Calculated properties

B2 Ti1 [No. 191], on the lattice of MgB2 | PBEsol | resistivity at 300 K: 9.6 μΩ cm [measured: unstrained B2 Ti1 (P6/mmm): resistivity = 7.4 μΩ cm (polycrystal, 99% dense, 298 K, four-point ac impedance)]